First-principles data

Compound & Symmetry & System & experimental value & Method & Remark & Result \\
\hline
MoCu & R-3m & - & - & SCAN & doubtful: it includes the strain energy of another functional's geometry & energy relative to the Pmma structure 128.7 meV/atom \\
InCoGaF$_6$ & #5 & - & - & rMS-RPBEl & - & net magnetic moment 0.33 μB per atom \\
cubic double perovskite strontium aluminum niobate & - & ε$_{biax}$ = +0.75% in the (111) plane & - & GGA-PBEsol & doubtful: the result may have an error that comes from the set-up or the analysis & mean electron effective mass 0.88 electron masses \\
RhPt2Cu4Ni & I4/mmm & -0.5% biaxial strain in the (001) plane & - & r²SCAN & - & calculated band gap 0.00 eV \\
HfCo6Sn & P4/mmm & - & - & LDA & - & density of states within about 0.2 eV of the Fermi level 1.606 states/eV per atom; spin polarisation near the Fermi level -51.33 %; largest spin moment on one atom 1.089 μB \\
ordered Hf$_{0.5}$Ti$_{0.5}$MoO$_5$ & #2 & - & - & MACE-MPA-0 (machine-learned potential) & - & lowest optical phonon at the zone centre (negative if imaginary) 50.15 cm⁻¹ \\
Zr$_8$C$_4$O & #115 & - & - & WC & - & calculated band gap 0.00 eV \\
vanadium diarsenide & #139 & - & - & r²SCAN & - & density 7.297 g/cm³; mean distance to the nearest neighbour 2.640 Å; lattice constant a 3.299 Å; lattice constant c 8.398 Å; mean distance from the As site to its 10 nearest neighbours 2.748 Å \\
WAlS$_4$ & #47 & - & - & r²SCAN & - & volume 18.7 Å³ per atom \\
MnNiSi & P63/mmc & at 3 GPa & - & HISS & doubtful & volume 12.2 Å³ per atom \\
L12 AlCo$_3$ & - & parallel spins & - & vdW-DF2 & - & net magnetic moment 0.95 μB per atom \\
Nb$_3$GaN & #63 & ε$_{biax}$ = -0.8% in the (001) plane & - & r2SCAN+SOC & - & density of states within about 0.2 eV of the Fermi level 0.468 states/eV per atom \\
ordered In$_{0.5}$Ga$_{0.375}$Al$_{0.125}$As & #115 & - & - & PET-OMat-S (machine-learned potential) & - & volume 26.6 Å³ per atom \\
Fe$_2$As$_2$O$_7$ & #14 & - & - & GGA-PBEsol & - & density of states within about 0.4 eV of the Fermi level 0.442 states/eV per atom; spin polarisation near the Fermi level -96.33 %; largest spin moment on one atom 3.502 μB \\
W$_2$Mo & #63 & - & - & PBEsol+DMFT & - & largest lasting moment of a d shell in the paramagnet 0.071 μB; largest instantaneous moment of a d shell 1.715 μB; mass enhancement of the quasiparticles 1.033 \\
La$_2$Pt$_4$Al$_3$Si & #115 & - & - & r²SCAN & - & density 10.11 g/cm³; mean distance to the nearest neighbour 2.674 Å; lattice constant a 4.337 Å; lattice constant c 10.20 Å; mean distance from the Pt site to its first shell of neighbours 2.520 Å \\
V$_2$PtPdGa$_2$ & #187 & - & - & HSEsol & not the ground state; doubtful & density of states within about 0.2 eV of the Fermi level 0.554 states/eV per atom \\
ordered Na$_{0.75}$Li$_{0.25}$O & #38 & - & - & LDA & doubtful: it includes the strain energy of another functional's geometry & formation energy -1.26 eV per atom \\
Y$_2$SiWO$_8$ & #82 & - & - & GGA-PBEsol & - & volume 11.5 Å³ per atom \\
Cu$_2$ZnSnS$_2$Se$_2$ & #1 & ordered P1 structure with 67% unlike-atom pairs & - & r2SCAN0 & doubtful: it includes the strain energy of another functional's geometry & energy relative to the C2 order -2.169 meV/atom \\
Ni$_3$Cu$_2$Co$_2$ & #12 & - & - & WC & - & net magnetic moment 0.67 μB per atom \\
Pd$_4$CoNiIn$_6$ & #139 & - & - & GGA-PBEsol & - & formation energy -0.35 eV per atom \\
Pu$_2$Rh$_2$In & #127 & - & - & GGA-PBEsol & - & transverse speed of sound in a polycrystal 1.494 km/s; elastic Debye temperature 184.6 K \\
Li7TaO6 & R3 & +1% biaxial strain in the (10-10) plane, other dimensions held & - & LDA & doubtful: the differences between the cells may be largely numerical noise or rounding & hole mass (harmonic mean over directions) 1.208 m_e \\
C$_2$H$_6$N$_{10}$O$_2$ & #2 & at 4 GPa & C2H6N10O2 (P-1) at ambient pressure: volume 8.73 Å³/atom (153 K, diffraction) & HSE06+D3(BJ) & - & volume 7.8 Å³ per atom \\
alpha-carbon monoxide & - & uniaxial [001] strain of -1.2% & - & DD-RSH-CAM & doubtful: the cells may differ in a second way, such as a distortion that only some of them made, so their differences needn't come from the stated change & calculated smallest direct gap 12.88 eV \\
C20H20S2 & P-1 & at 2 GPa & C20H20S2 (P-1) at ambient pressure: volume 10.03 Å³/atom (300 K, diffraction) & rVV10 & - & volume 8.3 Å³ per atom \\
Ag2Cu2TiS4 & I-42m & - & - & r²SCAN & - & shear modulus (Hill average) 22.26 GPa; Young's modulus (Hill average) 59.88 GPa; elastic constant C11 102.0 GPa; elastic constant C12 39.98 GPa; elastic constant C13 50.45 GPa \\
Ca$_2$IrZnC & #123 & - & - & HSE & doubtful: it includes the strain energy of another functional's geometry & formation energy -0.28 eV per atom \\
NiIr2Cu3 & Pmmm & - & - & SevenNet-l3i5 (machine-learned potential) & - & formation energy 0.10 eV per atom \\
BeCu$_2$GeS$_4$ & #82 & ε$_{biax}$ = -1.5% in the (001) plane & - & r²SCAN & - & volume 16.9 Å³ per atom \\
W$_4$ReMo$_3$Sn$_4$ & #38 & +1.5% biaxial strain parallel to (100), zero out-of-plane strain & - & LDA & - & density of states within about 0.4 eV of the Fermi level 0.455 states/eV per atom \\